First-principles data

tetragonal Be2GeP4Si in I-4, P-site Sb (Sb_P), substituted fraction x = 1/16
functional: OFR2
computed widest gap near the Fermi level: 0.742 eV
computed gap between filled and empty levels: 0.742 eV

rhombohedral Cs3F3MoO3 in R3, O-site P (P_O), substituted fraction x = 1/9
functional: DFT-r2SCAN
computed widest gap near the Fermi level: 0.999 eV
computed gap between filled and empty levels: 0.999 eV

monoclinic AgO4SrV in P21/m, vanadium-site Ti (Ti_V), substituted fraction x = 1/4
functional: DFT-HSE06
computed widest gap near the Fermi level: 2.501 eV
computed gap between filled and empty levels: 1.408 eV
net spin moment of the cell: 1 μB
largest spin moment on one atom: 0.397 μB

monoclinic Al2In3P5 in C2, In-site Ga (Ga_In) (site 1 of 2), with 16.7% gallium
functional: DFT-HSE06
computed widest gap near the Fermi level: 2.355 eV
computed gap between filled and empty levels: 2.355 eV
experiment: Al2In3P5 (alloy, P63mc): band gap = 2.23 eV (nanostructure, 300 K, photoluminescence)

monoclinic AlGa5NP5 in Pm, neutral P-on-Ga antisite defect (P_Ga) (site 4 of 5), supercell of 24 atoms
functional: RS-DDH
remark: doubtful
computed widest gap near the Fermi level: 0.422 eV

K2BaBiH in P2/m, La substituting for Ba, 1 in 6
functional: DFT-HSE06
computed widest gap near the Fermi level: 0.866 eV
computed gap between filled and empty levels: 0.000 eV

monoclinic Ba2LaNbO6 in C2/m, O-site As (As_O) (5-fold site), substituted fraction x = 1/24
functional: RS-DDH
remark: doubtful
computed widest gap near the Fermi level: 1.894 eV

monoclinic AgBiSe3Sr in P21/m
functional: DFT (LDA)
computed widest gap near the Fermi level: 0.699 eV
computed gap between filled and empty levels: 0.699 eV

GaAlSb2 in C222, neutral Sb vacancy (site 1 of 2), 24-atom cell
functional: DD-r²SCANH
computed widest gap near the Fermi level: 0.216 eV
computed gap between filled and empty levels: 0.000 eV
net spin moment of the cell: 1 μB
largest spin moment on one atom: 0.125 μB

monoclinic Nb2O5 in C2/m, Nb-site Y (Y_Nb), substituted fraction x = 1/8
functional: DFT-HSE06
computed widest gap near the Fermi level: 4.551 eV
computed gap between filled and empty levels: 4.551 eV
experiment: undoped Nb2O5 (amorphous): band gap = 3.4 eV

Cd6HgS3Te4 in R3m, neutral S vacancy (site 3 of 3), 42-atom cell
functional: HISS
computed widest gap near the Fermi level: 0.817 eV
computed gap between filled and empty levels: 0.817 eV

monoclinic NbO4Y, Nb-site Se (Se_Nb), substituted fraction x = 1/4
functional: DFT-HSE06
computed widest gap near the Fermi level: 2.124 eV
computed gap between filled and empty levels: 2.124 eV
net spin moment of the cell: 1 μB
largest spin moment on one atom: 0.271 μB
experiment: undoped NbO4Y (C2/c): band gap = 4.4 eV (transmittance)

tetragonal Cd6SSe2Te3 in P-4m2, neutral Se vacancy (V_Se), supercell of 24 atoms
functional: N12-SX
computed widest gap near the Fermi level: 1.458 eV
computed gap between filled and empty levels: 1.458 eV

α-cristobalite GeO2 in P41212, W substituting for Ge, 1 in 8
functional: vdW-DF-C09
computed widest gap near the Fermi level: 3.253 eV
computed gap between filled and empty levels: 0.000 eV
experiment: undoped GeO2 (rutile, P42/mnm): band gap = 4.68 eV

BiIn2SbTe6, neutral Te vacancy (V_Te) (site 5 of 6) in a sheet, supercell of 20 atoms
functional: TASK
computed widest gap near the Fermi level: 0.651 eV
computed gap between filled and empty levels: 0.651 eV

orthorhombic SSeTe6Zn8 in Pmm2, neutral Te-on-Zn antisite defect (Te_Zn) (next to 1 S and 3 Te), supercell of 32 atoms
functional: r²SCAN+D3(BJ)
computed widest gap near the Fermi level: 0.974 eV
computed gap between filled and empty levels: 0.000 eV